Calculated properties

Experiment gives VAs2 (C2/m) c = 7.481 Å (X-ray diffraction on a single crystal, on the paper's own axes). According to r2SCAN, VAs2 (vanadium diarsenide) [C2/m, No. 12] has a density of 6.938 g cm⁻³, an average nearest-neighbor distance of 2.525 Å, a cell length a of 9.039 Å, a cell parameter along the b axis of 3.283 Å, a c of 7.476 Å and a ∠(a, c) of the conventional cell of 119.9 deg.

According to r2SCAN, Heusler HfPd2Sn [Fm-3m] (+1.6% biaxial strain in the (001) plane, other dimensions held) (remark: without LO-TO splitting) has a highest phonon wavenumber at q = 0 (without LO–TO splitting) of 136 cm-1.

At the HSE06 level, Zr2AlN [R3m] (remark: doubtful: it includes the strain energy of another functional's geometry) shows an E_f of -1.2 eV atom⁻¹.

According to r2SCAN, Au3Mn2 [I4/mmm] (remark: not the ground state) has a volume per atom of 17 Å³/atom.

According to PBEsol, Fr5CuO2Te [P4/mmm, No. 123] (-3% biaxial strain parallel to (110), zero out-of-plane strain) has an elastic strain energy of 11.26 meV/atom and an average in-plane normal stress (+ tensile, − compressive) of -1.695 GPa.

At the HSE06 level, Ta2W2Ru [I4/mmm, No. 139] shows an E_f of -0.3 eV atom⁻¹.

According to r2SCAN, SrCu2GeS3Se [P1, No. 1] has a compression modulus of 44 GPa.

According to PET-OMat-S (machine-learned potential), Ag5Sn [P-62m, No. 189] (biaxially strained by +1% in the (0001) plane) has a volume per atom of 19 Å³/atom.